DFT results

Formula  Space group  System  Theory  Remark  Result  measured
cubic perovskite LaTiO$_3$  -  -  GGA-PBEsol  -  mass per unit volume 6.537 g/cm^3; nearest-neighbor distance averaged over all atoms 2.115 Å; a 3.907 Å; average distance from the Ti site to its 6 nearest neighbors 1.954 Å  a = 3.92 Å (diffraction)
NaMo6Se8  R-3  -1.2% biaxial strain in the (0001) plane  GGA-PBEsol  -  atomic volume 19.9 Å3/atom  unstrained NaMo6Se8 (R-3): volume = 20.66 Å³/atom (300 K, diffraction)
I1 La1 S4 Sc2  P4/mmm  -  GGA-PBEsol  -  Debye temperature from elastic constants 224.9 K  -
Hg1 S2 Zn1  P6$_3$mc  using the HgZnSe$_2$ cell parameters  Stillinger-Weber (force field)  -  G$_H$ 28.88 GPa; VRH Young's modulus 73.56 GPa; C11 96.66 GPa; C12 37.16 GPa; C13 30.42 GPa; C33 97.84 GPa  -
Ba1 Bi1 Na1 O6 Ti1  F$\bar{4}$3m  ε_[001] = -1%, uniaxial  GGA-PBE  -  strain energy per atom 1.094 meV/atom; stress along the uniaxial loading direction (positive for tension) -2.437 GPa  -
Bi1 O4 Sb1  Cmmm  -1.6% isotropic strain within the (001) plane  r2SCAN+SOC  -  calculated energy gap 1.04 eV  -
Co1 Ge1 Te2  C2/m  -  GGA-PBE  -  calculated energy gap 0.00 eV  -
Al1 In1 Sb2  F$\bar{4}$3m  -  GGA-PBE  -  relative energy E$_{rel}$ (reference: P$\bar{4}$m2 ordering) 7.837 meV/atom  -
2H-CuInO$_2$  P6$_3$/mmc  ε_[0001] = +3%, uniaxial  PET-OMAD-S (machine-learned potential)  -  wavenumber of the lowest-lying optical phonon at the Brillouin zone centre (negative if imaginary) 38.76 1/cm  -
Au1 F5 K2  Cmcm  -  PBE+D3(BJ)  -  mass per unit volume 3.368 g/cm^3; nearest-neighbor distance averaged over all atoms 2.153 Å; a 5.202 Å; unit-cell edge length b 12.25 Å; c 11.46 Å; average distance from the K site to its 3 nearest neighbors 2.587 Å  -
Al4 Hf1 Na1  Pm  -  PET-MAD-S 1.6 (machine-learned potential)  -  atomic volume 18.8 Å3/atom  -
Mg2SSe  R3m  -  GGA-PBEsol  -  calculated E$_g$ (direct) 2.601 eV  -
O6 Sn1 Sr2 Zr1  Fm$\bar{3}$m  -  GGA-PBE  -  calculated E$_g$ (direct) 4.181 eV  -
B5 In3 N8  Pmm2  -  rev-vdW-DF2  -  electron effective mass m* 0.25 m₀  -
Co1 Hf1 Ni1 Si2  I$\bar{4}$m2  ε_[001] = -3%, uniaxial  GGA-PBE  -  a 3.779 Å; c 9.405 Å; mass per unit volume 8.711 g/cm^3; nearest-neighbor distance averaged over all atoms 2.376 Å; distance from cobalt to the closest atom in its first coordination shell 2.244 Å; longest Co–X distance (X = first-shell neighbor) 2.244 Å  -
La2 N1 P1  R$\bar{3}$m  -1% isotropic strain within the (0001) plane  PET-OMAD-S (machine-learned potential)  -  strain energy per atom 1.419 meV/atom; direction-averaged in-plane stress σ$_{ip}$ (positive for tension) -1.060 GPa  -
Al4 Ga1 P5  I$\bar{4}$m2  biaxially strained by +1% in the (001) plane, cell otherwise fixed  GGA-PBE  without LO-TO splitting  maximum zone-center phonon frequency (no LO-TO splitting) 456 1/cm  -
K3 Nb1 O9 Ta2  P4/mmm  +4.5% [100]/[001] shear strain  SevenNet-l3i5 (machine-learned potential)  -  strain energy per atom 7.033 meV/atom; shear stress component 3.813 GPa  -
Ge1 Mg1 N2  P3m1  uniaxial strain ∥ [0001]: +1.6%, transverse dimensions constant  GGA-PBE  doubtful: the gap is so narrow that the bands may be crossed or inverted  calculated E$_g$ (direct) 0.048 eV  Ge1 Mg1 N2 (Pna21): band gap = 4.28 eV (film, optical transmittance)
Hf3 O8 Zr1  Cmmm  +3.6% [001]/[100] shear strain  GGA-PBE  -  nearest-neighbor distance averaged over all atoms 2.095 Å; distance from oxygen to the closest atom in its first coordination shell 2.080 Å; longest O–X distance (X = first-shell neighbor) 2.133 Å  -
Nb1 S4 W1  Cm  +2% isotropic strain within the (100) plane  PBE+D3(BJ)  -  average DOS within approximately ±0.2 eV of the Fermi level 0.431 states/eV per atom; strain energy per atom 11.07 meV/atom; direction-averaged in-plane stress σ$_{ip}$ (positive for tension) 5.053 GPa  -
Al3 As1 P1 Sb1  P3m1  -1.5% isotropic strain within the (0001) plane  PET-MAD-S 1.6 (machine-learned potential)  -  atomic volume 23.6 Å3/atom  -
N8 Si3 Zr3  Imm2  -  MACE-MPA-0 (machine-learned potential)  -  E$_f$ -1.03 eV/atom  -
Cd3Hg2Zn2Te7  R3m  +2.25% biaxial strain in the (0001) plane  Stillinger-Weber (force field)  -  atomic volume 33.0 Å3/atom  -